Simulation summary

We ran HSE06 with spin-orbit coupling on radium silver tin telluride (RaAg$_2$SnTe$_4$) (space group I222, orthorhombic) and found that its calculated band gap E$_g$ is 0.3 eV.

We ran HSE on cesium thallium chloride (Cs$_2$TlCl$_5$) (space group P4/mmm, tetragonal) and found that its calculated band gap E$_g$ is 2.8 eV.

We ran HSE on OsBi4Br2 (space group C2/m) and found that its calculated band gap E$_g$ is 1.0 eV.

We ran HSE on intermetallic CsNaCa$_2$Bi$_2$ (space group P$\bar{3}$m1, trigonal) and found that its calculated band gap E$_g$ is 1.2 eV.

When KGaO$_2$ (potassium metagallate) (space group I$\bar{4}$2d, tetragonal) is calculated with HSE, the calculated band gap E$_g$ is 4.8 eV.

When cesium niobium sulfide (Cs$_3$Nb$_4$S$_8$) (space group P$\bar{6}$, hexagonal) is calculated with r²SCAN, the calculated band gap E$_g$ is 0.0 eV.

When thallium tin sulfide (Tl$_2$SnS$_3$) (space group C2/m, monoclinic) is calculated with HSE, the calculated band gap E$_g$ is 1.4 eV. Experimentally, it has a band gap of 1.44 eV (indirect).

We ran HSE on KN$_2$(NH$_2$) (space group Cmme, orthorhombic) and found that its calculated band gap E$_g$ is 2.8 eV.

We ran GW (G₀W₀@r2SCAN) on anti-bixbyite calcium nitride and found that its calculated band gap E$_g$ is 2.2 eV. Experiment gives it a band gap of 1.55 eV (α, anti-bixbyite).

When magnesium palladium fluoride (MgPdF$_6$) (space group R$\bar{3}$, rhombohedral) is calculated with HSE, the calculated band gap E$_g$ is 4.2 eV.

When potassium silver selenide (KAgSe) (space group P$\bar{6}$m2, hexagonal) is calculated with HSE, the calculated band gap E$_g$ is 0.9 eV.

We ran r²SCAN on KFeCoAs2 (space group P21/m) and found that its calculated band gap E$_g$ is 0.0 eV.

We ran GW (G₀W₀@r2SCAN) on AlOCl (aluminum oxychloride) (space group Pmmn, orthorhombic) (start: r²SCAN) and found that its calculated band gap E$_g$ is 9.2 eV.

We ran r²SCAN on TlHg(NO$_2$)$_3$ (space group R3, rhombohedral) and found that its calculated band gap E$_g$ is 1.7 eV.

We ran GGA-PBE on lithium manganese fluoride (LiMnF$_4$) (space group P2$_1$/c, monoclinic) and found that its calculated band gap E$_g$ is 1.5 eV.

When cubic cesium antimonide (space group Fm$\bar{3}$m, cubic) is calculated with GGA-PBE, the calculated band gap E$_g$ is 0.6 eV. Experiment gives it a band gap of 1.6 eV (DO3).

We ran HSEsol on BaPt (space group Fm-3m) and found that its calculated band gap E$_g$ is 0.2 eV.

We ran HSE on α-BaZn$_2$As$_2$ and found that its calculated band gap E$_g$ is 0.7 eV. As measured, BaZn2As2 (tetragonal ThCr2Si2-type (beta), I4/mmm) has a band gap of 0.23 eV (ceramic, four-probe dc conductivity).

We ran HSE on Cs2TlTaS4 (space group Aem2) and found that its calculated band gap E$_g$ is 3.5 eV.

We ran GGA-PBE on SrTiGeO$_5$ (space group C2/c, monoclinic) and found that its calculated band gap E$_g$ is 2.7 eV.

When intermetallic NaScPt$_2$Cd$_4$ (space group P4/mmm, tetragonal) is calculated with r²SCAN, the calculated band gap E$_g$ is 0.0 eV.

When CsH (cesium hydride) (space group P6$_3$/mmc, hexagonal) is calculated with HSE, the calculated band gap E$_g$ is 3.1 eV. As measured, CsH (Fm-3m) has a band gap of 4.4 eV (at zero pressure).

We ran r²SCAN on n = 3 Ruddlesden–Popper Sr$_4$Ti$_3$O$_{10}$ and found that its calculated band gap E$_g$ is 2.3 eV. Experimentally, Sr4Ti3O10 (I4/mmm) has a band gap of 3.39 eV (film, 49.3 nm, in the basal plane, ellipsometry and reflectivity).

We ran r²SCAN on LiLa2AuO6 (space group P21/c) and found that its calculated band gap E$_g$ is 2.4 eV.